Calculated properties

At the GGA-PBEsol level, B1 Ga1 P2 (space group P-4m2) shows a formation energy of -0.20 eV per atom.
According to GGA-PBEsol, Co1 Ni3 Si8 (space group P4/mmm) has a computed band gap of 0.00 eV.
At the DFT-LDA level, C2 Ge2 Si3 Sn1 (space group P3m1) (remark: doubtful: it includes the strain energy of another functional's geometry) shows a formation energy of 0.20 eV per atom.
According to GGA-PBE, Nb1 P1 S4 (space group I-4) (biaxial ε∥ = -1%, (001) plane) has a computed band gap of 0.00 eV.
According to r²SCAN, YGe2SbTe5 (space group P3m1) has a computed smallest direct gap of 0.510 eV.
At the GGA-PBE level, TaVCN (space group Pmm2) (+1.5% uniaxial strain along [100]) shows a density of states within about 0.2 eV of the Fermi level of 0.681 states/eV per atom, an energy relative to the unstrained cell of 5.053 meV/atom and a uniaxial stress, positive in tension of 10.70 GPa.
In the lab, Ba0.5Sr0.5TiO3 (alloy, Pm-3m) shows an optical gap of 3.96 eV (film). At the r2SCANh level, Ba1 O6 Sr1 Ti2 (space group R3m) (biaxial ε∥ = -1%, (0001) plane) shows a computed band gap of 3.29 eV.
According to PET-OMAD-S (machine-learned potential), C15 TaV2 (space group Fd-3m) (biaxial ε∥ = +2.4%, (001) plane) has an energy relative to the unstrained cell of 10.95 meV/atom and a mean in-plane stress, positive in tension of 4.862 GPa.
At the GFN1-xTB (tight binding) level, WSeS (space group P-6m2) shows a volume of 17.9 Å³ per atom.
Measurements on unstrained PbO (P4/nmm) find a smallest direct gap of 2.84 eV (300 K, optical absorption). At the HSE06@PBE level, β-PbO ([001], [100] shear strain component = +4.5%) shows a computed smallest direct gap of 3.051 eV.
According to optB88-vdW, As2 Ba1 Cu2 (space group I4/mmm) has a formation energy of -0.55 eV per atom.
According to GGA-PBEsol, orthorhombic NaH2N (uniaxial [001] strain of +3%) (remark: doubtful) has a hole mass (harmonic mean over directions) of 2.812 m_e.
According to PBE+U, Co3 Ni1 O12 Sr6 (space group P1) has a volume of 13.1 Å³ per atom.
Measurements on unstrained Ga1 Mn1 Pt1 (Ni2In type, P63/mmc) find a saturation moment per atom of 1.05 μB (powder, magnetometry). At the optB86b-vdW level, Ga1 Mn1 Pt1 (space group P63/mmc) ((0001) biaxial strain, ε∥ = -2.4%, ε⊥ = 0) shows a net magnetic moment of 1.09 μB per atom.
When Tl3AsS3 (R3m) is measured, the melting point is 295 °C (incongruent, decomposes on fusion, freezing-point curves). According to r²SCAN, ellisite (Tl3AsS3) has a melting point of 698.7 K.
At the r²SCAN level, Co2 Ge1 Si1 (space group Pmn21) shows a net magnetic moment of 0.24 μB per atom.
Experiment gives unstrained KZnF3 (Pm-3m) a volume of 13.29 Å³/atom (diffraction). According to r²SCAN, cubic perovskite KZnF3 (space group Pm-3m) (-0.8% uniaxial strain along [001]) has a volume of 13.2 Å³ per atom.
According to r2SCAN+SOC, Pd2AuAg (space group C2/m) (remark: doubtful: it includes the strain energy of another functional's geometry) has a formation energy of -0.09 eV per atom.
According to GGA-PBEsol, Al6 As3 P2 Sb1 (space group P3m1) has a formation energy of -0.24 eV per atom.
At the GGA-PBEsol level, Te1 Zn1 (space group P63mc) shows a lowest optical phonon at the zone centre (negative if imaginary) of 38.69 cm⁻¹.
According to rVV10, h-BN (space group P63/mmc) (under uniaxial strain of +1.5% in the [1-100] direction, other dimensions fixed) (remark: doubtful) has a hole mass (harmonic mean over directions) of 1.064 m_e.
According to DFT-LDA, an isolated sheet of Cd1 I2 has a mean in-plane Young's modulus of the sheet of 26.17 N/m.
According to GGA-PBEsol, an isolated sheet of Mo1 S1 Se1 (+1.5% in-plane uniaxial strain perpendicular to the shortest lattice vector) (remark: doubtful) has a hole mass (harmonic mean over directions) of 0.648 m_e.
At the WC level, AgAlS2 (space group P3m1) shows an energy relative to the I-42d structure of 28.39 meV/atom.